## Sn(SCN)2 [P-1]
r2SCAN + spin-orbit coupling results
r2SCAN Eg w/ SOC: 2.62 eV
experiment: optical gap 3.37 eV (powder, diffuse reflectance)

## C18H32Cl2N12O4Zn [P-1]
r2SCAN+rVV10 results
bulk elastic modulus: 13 GPa

## Y3CoZn [No. 2]
r2SCAN results
bulk elastic modulus: 51 GPa

## Y2As [Pnma]
r2SCAN+rVV10 results
absorption cross section per unit volume of a small sphere in water from 400 to 700 nm: 17 μm²/μm³
absorption cross section per unit volume of a small sphere in water from 700 to 1350 nm: 7.8 μm²/μm³

## Zr5CS5 [No. 12]
r2SCAN results
density of states at the Fermi level: 0.28 per eV per atom

## K3Ac2PuSe6 [No. 12]
r2SCAN+rVV10 results
V/N: 32.7 A^3/atom

## Y2Pd3GaSn4 [P-4m2]
r2SCAN results
V/N: 21.6 A^3/atom

## CsYbSe2 [P63/mmc]
r2SCAN+rVV10 results
optical reflectivity R at 450 nm: 21 %
optical reflectivity R at 550 nm: 14 %
optical reflectivity R at 633 nm: 12 %
optical reflectivity R at 650 nm: 11 %

## CaCuSF [No. 129]
r2SCAN results
K/μ: 2.03
longitudinal elastic wave velocity (vl): 5.66 km s⁻¹
transverse speed of sound: 3.08 km s⁻¹
mean acoustic wave velocity: 3.44 km s⁻¹
θ_Debye: 415 K
minimum lattice thermal conductivity: 1.1 W/(m·K)

## LiAlBr4 [I-4]
r2SCAN+rVV10 results
in-plane (ab) hole effective mass: 4.6 m₀
mh* along c: 3.2 m₀

## Hf3CoRu2 [P4/mmm]
r2SCAN results
hafnium 5d density of states at the Fermi energy per eV per hafnium atom: 0.39
cobalt 3d density of states at the Fermi energy per eV per cobalt atom: 0.27
ruthenium 4d density of states at the Fermi energy per eV per ruthenium atom: 0.17

## Na3Ca2MoO6 [No. 12]
r2SCAN+U results
mean local plus induced spin moment per Mo atom: 1 μ_B

## Tb2MgPd2 [No. 127]
r2SCAN results
bulk elastic modulus: 82 GPa

## YPtF7 [P21/c]
r2SCAN results
K/μ: 1.75
longitudinal elastic wave velocity (vl): 4.27 km s⁻¹
transverse speed of sound: 2.43 km s⁻¹
mean acoustic wave velocity: 2.70 km s⁻¹
θ_Debye: 334 K
minimum lattice thermal conductivity: 0.88 W/(m·K)

## Tl2Pb2OsO6 [No. 12]
r2SCAN results
thallium 6s density of states at the Fermi energy per eV per thallium atom: 0.025
thallium 6p density of states at the Fermi energy per eV per thallium atom: 0.065
lead 6s density of states at the Fermi energy per eV per lead atom: 0.049
lead 6p density of states at the Fermi energy per eV per lead atom: 0.042
osmium 5d density of states at the Fermi energy per eV per osmium atom: 0.71
oxygen 2p density of states at the Fermi energy per eV per oxygen atom: 0.15

## Mn(HSO4)2 [P21/c]
r2SCAN+U shifted to the HSE06 gap results
n∞: 1.57
high-frequency dielectric constant ε∞: 2.45
RI at 589 nm: 1.58
Δn(λ → ∞): 0.035
birefringence at a wavelength of 589 nm: 0.036
Abbe no.: 75

## Na2TlSbS4 [P-421c]
r2SCAN results
non-SOC r2SCAN band gap: 2.22 eV

## C16H18Cs2N4O12V2 [No. 2]
r2SCAN+rVV10 results
electron effective mass: 0.89 m₀

## KZn2PuCl8 [No. 148]
r2SCAN+rVV10 results
absolute value of the spin moment μS at the Pu site (SOC included): 4.56 μ_B
total spin moment (SOC included): 4.86 μB per formula unit

## Ba2ZnHfTe5 [No. 36]
r2SCAN+rVV10 results
G-modulus: 18.8 GPa
tensile modulus: 47.8 GPa
Poisson coefficient: 0.27
mass density: 6.32 g/cm3
bulk modulus under hydrostatic loading: 33.9 GPa
Ranganathan–Ostoja-Starzewski anisotropy index: 0.85

## Y2AlGe2 [No. 127]
r2SCAN results
absorption cross section per unit volume of a small sphere in water from 400 to 700 nm: 11 μm²/μm³
absorption cross section per unit volume of a small sphere in water from 700 to 1350 nm: 4.5 μm²/μm³

## Ti3Ir2In3 [P-62m]
r2SCAN results
width of the photon-energy range with hyperbolic dispersion: 0.00 eV
interband ε2 averaged over 800–2500 nm: 48

## Ca2IrAuN [No. 123]
r2SCAN results
Ir 5d electron count per atom (filled states): 7.8
occupied Ir 5d band centre relative to EF: -3.01 eV
Au 5d electron count per atom (filled states): 9.9
occupied Au 5d band centre relative to EF: -4.51 eV
N 2p electron count per atom (filled states): 4.4
occupied N 2p band centre relative to EF: -5.34 eV

## Ho2Au2In [P4/mbm]
r2SCAN results
wavelength of the dip in reflectivity: 490 nm
R at the reflectance dip: 46 %

## omega-Nb [P6/mmm]
r2SCAN results
V/N: 18.4 A^3/atom
experiment: Nb (Im-3m): volume 18.07 Å³/atom (diffraction)

## BaRh2B2 [Fddd]
r2SCAN results
bare plasma frequency ωpl: 2.41 eV
r.m.s. Fermi speed: 3.88 ×10⁵ m/s
electrical resistivity times electron MFP: 34.3 ×10⁻¹⁶ Ω m²
minimum plasma energy ħω_p: 2.19 eV
maximum plasma energy ħω_p: 2.68 eV
product of bulk resistivity and mean free path (ρ0λ) along the optimal axis: 29.4 ×10⁻¹⁶ Ω m²

## Ir8PdZnB6 [No. 47]
r2SCAN results
average partial charge on iridium by Bader partitioning: -0.30 e
average partial charge on palladium by Bader partitioning: 0.03 e
average partial charge on zinc by Bader partitioning: 0.62 e
average partial charge on boron by Bader partitioning: 0.29 e

## Sc12Mg3Hf [No. 123]
r2SCAN results
minimum scandium–hafnium bond distance d_min: 3.20 Å
dNN(Sc–Sc): 3.20 Å
minimum scandium–magnesium bond distance d_min: 3.25 Å

## RbAg2BiBr6 [No. 146]
r2SCAN shifted to the HSE06 gap + spin-orbit coupling results
n∞: 2.13
high-frequency dielectric constant ε∞: 4.52
RI at 589 nm: 2.29
Δn(λ → ∞): 0.017
birefringence at a wavelength of 589 nm: 0.029
direct optical absorption onset E_onset at 1 μm⁻¹: 2.50 eV

## NaUI4Br2 [No. 5]
r2SCAN+U shifted to the HSE06 gap results
n∞: 2.08
high-frequency dielectric constant ε∞: 4.32
RI at 589 nm: 2.68
Δn(λ → ∞): 0.085
birefringence at a wavelength of 589 nm: 0.300
direct optical absorption onset E_onset at 1 μm⁻¹: 2.02 eV

## C16H15FN4O [No. 2]
r2SCAN+rVV10 results
electron effective mass along a direction 4° from [1−10]: 2.2 m₀
electron effective mass at 11° from c*: 12 m₀
electron effective mass along a direction 12° from [110]: 35 m₀

## TiCoCuSn [F-43m]
r2SCAN results
magnetic moment per atom: 0.00 Bohr magnetons per atom